Calculated properties

Formula; Symmetry; System; Method; Remark; Result; experiment
LiCa10La; P4/mmm; -; DFT (r2SCAN); -; "largest atomic moment 0.56 μB; magnetisation 0.03 T; size of the spin polarisation at Fermi level 2 %; lead of parallel spins over the best other order 0.0 meV per magnetic atom"; -
B1 lead(II) telluride; -; -; hybrid DFT (HSE06); -; calculated least direct gap 1.15 eV; smallest direct gap = 0.32 eV (rocksalt, 300 K)
BaMg3S4; I-42m, No. 121; -; r²SCANh; -; calculated band gap 3.45 eV; -
CsYBr3; P63/mmc; -; hybrid DFT (HSE06); -; calculated least direct gap 0.35 eV; -
RbTaCl6; Fm-3m; -; r²SCAN+rVV10; -; "density 2.27 g/cm³; energy above competing phases 122 meV/atom; cohesive energy 3.90 eV/atom"; -
ZrTa5B6C4; R-3m, No. 166; -; DFT (r2SCAN); -; net magnetic moment 0.00 μB per atom; -
Ta4W3; I4/mmm, No. 139; -; PBEsol, quasi-harmonic to first order; -; "mean linear thermal expansion at 300 K by PBEsol 5.6 10⁻⁶/K; mean linear thermal expansion from 300 to 1000 K by PBEsol 6.0 10⁻⁶/K; mean Grüneisen parameter at 300 K by PBEsol 1.73; thermal pressure coefficient at 300 K by PBEsol 4.22 MPa/K"; -
FeTaO4; C2/m; -; r²SCAN+U; -; volume 12.8 Å³ per atom; -
YCu2Ga2; I4/mmm, No. 139; -; DFT (r2SCAN); -; formation energy -0.48 eV per atom; -
ScSiBO5; C2/c; -; DFT (r2SCAN); -; volume 8.4 Å³ per atom; -
BaMnSi2O6; P21, No. 4; -; hybrid DFT (HSE06); -; band gap by HSE06 4.32 eV; -
EuBrCl; P4/nmm; -; r²SCAN+rVV10; -; volume 29.8 Å³ per atom; -
Rb2TlPdCl5; Pmma, No. 51; -; DFT (r2SCAN); -; formation energy -1.50 eV per atom; -
CrSbO4 (chromium antimonate); Cmmm, No. 65; start: HSE06; spin-polarised G0W0 from HSE06; -; margin from the conduction edge up to the lowest empty d level by G0W0 from HSE06 0.08 eV; -
Ni3ZnB2; P6222, No. 180; -; DFT (r2SCAN); -; net magnetic moment 0.00 μB per atom; -
LiReO4 (lithium perrhenate); P-43m, No. 215; -; DFT (PBE); -; volume 14.0 Å³ per atom; LiReO4 (P-1): volume = 14.47 Å³/atom (diffraction)
Sr4VO5; R-3m, No. 166; -; r²SCAN+U+rVV10; -; "largest atomic moment 2.27 μB; magnetisation 0.00 T; lead of parallel spins over the best other order -178 meV per magnetic atom"; -
K2Pb2O3; I213, No. 199; -; hybrid DFT (HSE06); -; volume 22.1 Å³ per atom; volume = 21.31 Å³/atom (diffraction)
KBi2FeO6; R3; -; hybrid DFT (HSE06); -; calculated band gap 2.15 eV; -
NaPd2AlO6; R3, No. 146; -; r²SCAN+rVV10; -; bulk modulus 177 GPa; -
ordered CuIn0.5Al0.5S2; I-4, No. 82; -; hybrid DFT (HSE06); -; calculated band gap 2.10 eV; -
Cu5O6; C2/m, No. 12; -; r²SCAN+rVV10; the magnetic order is undecided; net magnetic moment 0.00 μB per atom; -
HgBe4Te5; I-4; -; hybrid DFT (HSE06); -; calculated band gap 2.54 eV; -
CoMn5N4; P4/mmm, No. 123; -; DFT (r2SCAN); -; volume 10.3 Å³ per atom; -
NaB2F7; R-3, No. 148; start: r²SCAN; GW (G0W0 from r²SCAN); -; calculated band gap 14.22 eV; -
TaVF7; R3, No. 146; -; r²SCAN+U; -; volume 13.4 Å³ per atom; -
VTcCl6; C2, No. 5; -; r²SCAN+rVV10; -; formation energy -1.38 eV per atom; -
LuRuO4; P21/c, No. 14; -; DFT (r2SCAN); -; "largest atomic moment 1.41 μB; magnetisation 0.00 T; lead of parallel spins over the best other order -66 meV per magnetic atom"; -
BOF (boron oxyfluoride); Pna21, No. 33; -; r²SCAN+D4; -; calculated least direct gap 7.77 eV; -
Ca4SiSBr2; Imma, No. 74; -; r²SCAN+rVV10; -; net magnetic moment 0.00 μB per atom; -
K2AuAs; Cmcm, No. 63; -; HSE06 with spin-orbit coupling; -; "band gap by HSE06 with spin-orbit coupling 1.44 eV; inversion energy by HSE06 (negative if inverted) 1.49 eV"; -
Be4OI6; R3, No. 146; -; DD-r²SCANH with spin-orbit coupling; -; excess of the least direct gap over the band gap by DD-r2SCANH 0.00 eV; -